{"formula": "AuIn4Sb", "sg": "R-3m", "case": "(11-20) surface, 4.6 Å film", "xc": "HSE12s", "theoretical bandgap [eV]": 0.00}
{"formula": "HfSb3", "sg": "Cmcm", "xc": "DFT-r2SCAN", "compression modulus [GPa]": 81}
{"formula": "monoclinic Cd2Zn3S5", "sg": "Cm, no. 8", "case": "(0 1 0) slab, 7.8 Å thick film", "xc": "DFT-PBEsol", "EA [eV]": 3.97}
{"formula": "orthorhombic La4SbSe2S", "sg": "Fmmm, no. 69", "xc": "vdW-DF2", "density of states N(E) averaged over approximately EF ± 0.4 eV [states/eV per atom]": 0.624}
{"formula": "orthorhombic Ti7WCu8", "sg": "Amm2, no. 38", "case": "neutral missing Ti atom (v(Ti)) (site 2 of 5), relative to the pure elements, supercell of 32 atoms", "xc": "OFR2", "remark": "doubtful: it includes the strain energy of another functional's geometry", "E_form [eV]": 3.17}
{"formula": "tetragonal La2Co2GeSi", "sg": "P4mm, no. 99", "case": "Ga-for-Ge substitution (Ga(Ge)), 1 out of 4", "xc": "DFT-PBEsol", "total magnetic moment per cell [Bohr magnetons]": 1.857, "maximum site-projected spin moment [Bohr magnetons]": 0.299}
{"formula": "tetragonal MgY2ScC", "sg": "P4/mmm, no. 123", "case": "Hf-for-Sc substitution (Hf(Sc)), 1 out of 6", "xc": "DFT-r2SCAN", "ΔE_sub [eV]": 0.07}
{"formula": "monoclinic MgY2F8", "sg": "C2/m, no. 12", "case": "(0 0 1) slab, 12.9 Å thick film", "xc": "DFT-HSE06", "surface energy σ [J m⁻²]": 0.65}
{"formula": "cubic CaWF6", "sg": "Fm-3m, no. 225", "case": "(1 1 0) slab, 8.9 Å thick film", "xc": "DFT-PBEsol", "density of states N(E) averaged over approximately EF ± 0.2 eV [states/eV per atom]": 1.641}
{"formula": "Co2HfSi2", "sg": "I4/mmm", "case": "Fe substituting for Si, 1 in 10", "xc": "OFR2", "density of states N(E) averaged over approximately EF ± 0.4 eV [states/eV per atom]": 0.599}
{"formula": "cubic NbNi5", "sg": "F-43m, no. 216", "case": "Au-for-Ni substitution (Au(Ni)) (16-fold site), 5% Au substitution", "xc": "DFT-PBEsol", "density of states N(E) averaged over approximately EF ± 0.4 eV [states/eV per atom]": 0.856}
{"formula": "hexagonal MgSn5", "sg": "P-62m, no. 189", "case": "(10-10) slab, 14.8 Å thick film", "xc": "DFT-r2SCAN", "remark": "doubtful", "density of states N(E) averaged over approximately EF ± 0.2 eV [states/eV per atom]": 0.370}
{"formula": "MgHf5Ir6", "sg": "Immm", "case": "(001) surface, 19.6 Å film", "xc": "rev-vdW-DF2", "density of states N(E) averaged over approximately EF ± 0.2 eV [states/eV per atom]": 0.585}
{"formula": "rhombohedral InSbSe2", "sg": "R-3m, no. 166", "xc": "DFT (LDA)", "remark": "doubtful: it includes the strain energy of another functional's geometry", "heat of formation [eV per atom]": -0.29}
{"formula": "tetragonal La2Zn4Al3Si", "sg": "P-4m2, no. 115", "xc": "SG4", "density of states N(E) averaged over approximately EF ± 0.4 eV [states/eV per atom]": 0.295}
{"formula": "Ca2Pd2In", "sg": "C2/c", "xc": "PET-OMAD-S (machine-learned potential)", "heat of formation [eV per atom]": -0.71}
{"formula": "monoclinic ZrTiSe2Te2", "sg": "P2/m, no. 10", "case": "ultrathin sheet, 2-layer", "xc": "TASK", "theoretical bandgap [eV]": 0.00}
{"formula": "B19 WIr", "lab value": "a = 4.452, b = 2.76, c = 4.811 Å (diffraction, on the paper's own axes)", "xc": "DFT-r2SCAN", "a [Å]": 4.456, "lattice parameter b [Å]": 2.766, "lattice parameter c [Å]": 4.826, "mass density [g/cm^3]": 20.99, "average nearest-neighbor distance [Å]": 2.721, "shortest interatomic contact [Å]": 2.721}
{"formula": "orthorhombic V7SiAl4C4", "sg": "Aem2, no. 39", "case": "distant dopant pair", "xc": "DFT-r2SCAN", "density of states N(E) averaged over approximately EF ± 0.4 eV [states/eV per atom]": 0.524, "pairwise interaction energy ΔE_int (positive = repulsive) [eV]": -0.050}
{"formula": "trigonal In5GaSe3S3", "sg": "P3m1, no. 156", "xc": "DD-r2SCANH+SOC", "theoretical widest gap in the density of states around EF [eV]": 1.808, "theoretical occupied-unoccupied gap [eV]": 1.808}
{"formula": "La2SbO2", "sg": "I4/mmm", "case": "(101) surface, 7.7 Å film", "xc": "DFT-r2SCAN", "average nearest-neighbor distance [Å]": 2.393, "vertical distance between the film's topmost and bottommost nuclei [Å]": 6.124, "shortest interatomic contact [Å]": 2.217}
{"formula": "trigonal Rh2Pt", "sg": "P-3m1, no. 164", "case": "(0001) slab, 19.9 Å thick film", "xc": "r2SCAN+SOC", "workfunction [eV]": 5.23}
{"formula": "cubic Sc6Sn2O", "sg": "Fm-3m, no. 225", "case": "neutral missing Sc atom (v(Sc)), 36 atoms/cell", "xc": "DFT-r2SCAN", "density of states N(E) averaged over approximately EF ± 0.4 eV [states/eV per atom]": 1.091}
{"formula": "tetragonal VMoPt14", "sg": "P4/mmm, no. 123", "case": "neutral H in an interstitial position (H(i)), 32 atoms/cell", "xc": "DFT (LDA)", "density of states N(E) averaged over approximately EF ± 0.4 eV [states/eV per atom]": 0.981, "spin polarisation in the vicinity of the Fermi level [%]": 5.19, "total magnetic moment per cell [Bohr magnetons]": 0.566, "maximum site-projected spin moment [Bohr magnetons]": 0.406}